Calculated properties

MgLaGa (space group P-62m) / PBEsol / density ρ: 5.226 g/cm^3 / ⟨d$_{NN}$⟩: 2.989 angstrom / unit-cell edge length a: 7.481 angstrom / lattice constant c: 4.581 angstrom / avg. NN distance at the La site (15 neighbors): 3.503 angstrom; vs experiment: a = 7.602, c = 4.596 Å
SnZnS$_2$ (space group Cm) / MACE-MPA-0+D3(BJ) (machine-learned potential) (remark: doubtful: it relaxed to a cell whose proportions differ from the given one's by over 8%) / Hill-averaged shear modulus G$_H$: 20.94 GPa / Young's modulus (Voigt–Reuss–Hill average): 54.35 GPa / Poisson's ratio (Hill): 0.297